| Compound | Symmetry | Case | experiment | Method | Remark | Result |
|---|---|---|---|---|---|---|
| ZnSn(BO3)2 | R-3 | - | - | DFT (r2SCAN) | - | density 5.19 g/cm3; decomposition energy (negative if stable) 5 meV per atom; E_coh 5.58 eV per atom |
| NiPSe | Pbca | - | - | DFT (r2SCAN) | - | V/N 15.6 Å^3/atom |
| Cr2Ta2S7 | P3 | - | - | DFT (r2SCAN) | - | largest local moment 2.66 Bohr magnetons; saturation magnetic polarisation J_s 0.11 T; unsigned degree of spin polarisation at E_F 84 %; energy advantage of parallel spin alignment over the best alternative arrangement -9 meV per magnetic atom |
| MgGeO3 ilmenite | - | - | - | a hybrid's calculation of manganese's light (HSE06 ΔSCF on r²SCAN+U's structure, scaled to measurement) | - | emission energy E_em of Mn²⁺ 1.82 eV |
| CsAuTe | Pmma | - | volume 39.55 Å³/atom (diffraction) | DFT (r2SCAN) | - | V/N 41.0 Å^3/atom |
| CaBe2Ge2-type TbIr2Si2 | - | - | - | DFT (r2SCAN) | - | elastic shear modulus 71 GPa; elastic modulus 191 GPa |
| LaY3Hf2Ta2N10 | Pm | (031) surface plane | - | DFT (r2SCAN) | may be polar | surface energy σ 1.79 J m⁻² |
| MoGa6Al7Sb6As7S | R3 | - | - | r²SCAN+rVV10 | - | calculated bandgap 0.00 eV |
| LiBiO2(OH)2 | P21/c | - | - | r²SCAN+rVV10 | - | elastic shear modulus 56 GPa; elastic modulus 138 GPa |
| Ti5Pt2Cu3In3Sn2 | Cm | - | - | DFT (r2SCAN) | - | bulk modulus B 123 GPa |
| Li6CdZn5V5SbO24 | P1 | - | - | DFT (PBEsol) | - | calculated lowest direct bandgap 3.13 eV |
| TlCu12In6Al5S24 | P1 | - | - | r²SCANh | - | E_f -0.77 eV per atom |